Task: estimate the DFT-PBEsol result for ZrTiPd (space group I4mm, No. 107).
Answer: C13 132.1 GPa, C33 152.3 GPa, C44 72.80 GPa, orientationally averaged unscreened plasma frequency 4.071 eV, intraband plasma energy for polarisation parallel to the basal plane 4.246 eV and intraband plasma frequency ωp (E ∥ c) 3.696 eV

Q: What does DFT-PBEsol give for RbClF (space group I4/mmm, No. 139)?
A: The static dielectric constant ε0 is 8.5.

Task: estimate the CHGNet 0.3.0 (machine-learned potential) result for VPt3 (space group Pm-3m) (+3% uniaxial strain along [001]).
Answer: volume per atom 15.1 A^3/atom
As measured, unstrained VPt3 (Pm-3m) has a volume of 14.49 Å³/atom (diffraction).

Q: What does DFT (r2SCAN) give for BeZn4Se3Te2 (space group Imm2, No. 44)?
A: The directionally averaged hole effective mass (harmonic mean) is 0.306 m₀.

Task: estimate the AM05 result for ordered AgFeSe0.5Te1.5 (space group C2, No. 5) (remark: not the ground state; doubtful: it includes the strain energy of another functional's geometry).
Answer: ΔEf 0.15 eV per atom

Task: estimate the DFT (r2SCAN) result for CaZrSi2O7 (space group C2).
Answer: static dielectric constant ε0 11.1

Q: What does PET-OMAD-S (machine-learned potential) give for CsZnInCl6 (space group P312, No. 149)?
A: The ΔEf is -1.38 eV per atom.

Q: What does BEEF-vdW give for CaY2O4 (space group Fd-3m, No. 227)?
A: The volume per atom is 16.2 A^3/atom.

Task: estimate the DFT-PBEsol result for Cu3Ga (space group I4/mmm, No. 139).
Answer: density of states within about 0.2 eV of the Fermi energy 0.298 states/eV per atom and average band velocity magnitude at EF 10.90 10⁵ m/s

Task: estimate the PET-OMat-S (machine-learned potential) result for NaCaLuH6 (space group P-6, No. 174) ((0001) in-plane biaxial strain of -1.5%).
Answer: ΔE vs. the undeformed cell 1.728 meV atom⁻¹ and average in-plane stress (tensile positive) -1.702 GPa

Q: What does hybrid DFT (HSE06) give for brownmillerite Sr2In2O5 (space group Ima2) (+0.8% uniaxial strain along [100])?
A: The calculated band gap Eg is 2.29 eV.

Q: What does r2SCAN+SOC give for CaPtP (space group P63/mmc)?
A: The volume per atom is 19.9 A^3/atom.